Within r²SCAN+rVV10+SOC, ZrTaSe$_{2}$Te$_{2}$ (P$\bar{3}$m1) (at 0.5 GPa) is found to have a DOS near E$_{F}$ (about ±0.2 eV) of 0.464 states/eV per atom.
Within PET-OMat-S (machine-learned potential), Ti2Fe2RhCuAl2 (P-4m2) is found to have a Hill shear modulus of 86.87 GPa, a Hill Young's modulus E$_{H}$ of 222.1 GPa, a C$_{11}$ of 292.5 GPa, a C$_{12}$ of 95.62 GPa, a C$_{13}$ of 115.6 GPa and a C$_{33}$ of 265.4 GPa.
211 MAX phase Ta$_{2}$AlC was studied in optB88-vdW, where its DOS near E$_{F}$ (about ±0.2 eV) equals 0.350 states/eV per atom.
Within PET-OMat-S (machine-learned potential), GaAl$_{5}$As$_{6}$ (gallium aluminum arsenide) (Pmm2) is found to have a volume of 23.6 Å^3/atom.
UGeSe (I4/mmm) (+1.5% uniaxial strain along [001], other dimensions held) was studied in HISS, where its calculated band gap equals 0.00 eV.
Within PET-OMat-S (machine-learned potential), TaWRh4Ni2 (Amm2) is found to have a volume of 13.8 Å^3/atom.
Within DFT (PBEsol), ScCuOS (R-3m) is found to have a lowest zone-center optical phonon frequency (negative if imaginary) of 105.7 cm⁻¹.
Within PBEsol+DMFT, FePd$_{4}$Ni$_{4}$ intermetallic (C2/m) (-2% biaxial strain in the (100) plane) is found to have a calculated band gap of 0.00 eV.
SrAu$_{2}$F$_{12}$ (strontium gold fluoride) (P$\bar{4}$m2) was studied in PBEsol+D3(BJ), where its calculated smallest direct gap equals 1.921 eV.
Within DFT (PBEsol), BaSn$_{7}$P$_{10}$ (barium tin phosphide) (P1) is found to have a formation enthalpy of -0.10 eV per atom.
Within SevenNet-0 (machine-learned potential), Pb$_{2}$HgSnS$_{4}$ (lead mercury tin sulfide) (Pmm2) is found to have a volume of 25.2 Å^3/atom.
MgZnIn4Se8 (R3m) was studied in HSE06 hybrid DFT, where its unit-cell parameter a equals 7.993 Å, its c equals 19.41 Å, its mass density equals 5.478 g cm⁻³ and its average distance from each atom to its closest neighbor equals 2.629 Å.
MnGa2Al6 (P-62m) (-2% uniaxial strain along [0001]) was studied in MACE-MPA-0 (machine-learned potential), where its volume equals 15.3 Å^3/atom.
Within r2SCAN meta-GGA, Ca$_{2}$Cu$_{2}$AsSb (P$\bar{6}$m2) is found to have a calculated band gap of 0.00 eV.
C$_{16}$H$_{22}$Br$_{6}$F$_{2}$As$_{2}$Sn (P$\bar{1}$) was studied in rVV10, where its m$_{e}$* equals 1.59 m_e.
In$_{5}$CN$_{4}$ (I4/m) (+2.25% biaxial strain in the (110) plane, other dimensions held) was studied in GFN1-xTB (tight binding), where its E(ε) − E(0) equals 12.87 meV/atom and its mean biaxial stress (tension positive) equals 5.936 GPa.
AlGa$_{3}$Sn$_{4}$S$_{4}$ (aluminum gallium tin sulfide) (Pm) was studied in HSEsol (remark: doubtful: the cell's symmetry or starting geometry may have kept it from a lower structure), where its DOS near E$_{F}$ (about ±0.4 eV) equals 0.281 states/eV per atom.
Within r2SCAN meta-GGA, PtCu$_{6}$In intermetallic (P$\bar{6}$m2) (at 7.5 GPa) is found to have a dilatation ΔV/V of -4.211 %.
Sc2Ge2S7 (C2/m) was studied in HLE16, where its m$_{e}$* equals 0.35 m_e.
Within HSE06 hybrid DFT, tetragonal SrHfO$_{3}$ (I4/mcm) (+1.5% uniaxial strain along [110]) (remark: doubtful: two programs disagree under PBEsol) is found to have an orientationally averaged effective hole mass (harmonic average) of 2.049 m_e.
Within DFT (PBEsol), Y$_{3}$Li$_{4}$Ge$_{4}$ (yttrium lithium germanide) (Immm) is found to have a volume of 18.3 Å^3/atom.
Within r²SCAN+SOC, Au8In2SnPbSb4 (Cmmm) (+3% shear strain between [100] and [010]) is found to have a calculated band gap of 0.00 eV.
Experiment gives Li3PO4 (Pnma) a volume of 9.89 Å³/atom (diffraction). Li$_{3}$PO$_{4}$ (Pnma) was studied in DFT (PBEsol), where its volume equals 9.8 Å^3/atom.
Al3Ga3S6TeSe2 (Cm) (+3% biaxial strain in the (001) plane) was studied in HSE06 hybrid DFT, where its first-shell Te bond distance (max.) equals 2.531 Å and its strain component in the direction normal to (001) equals -1.961 %.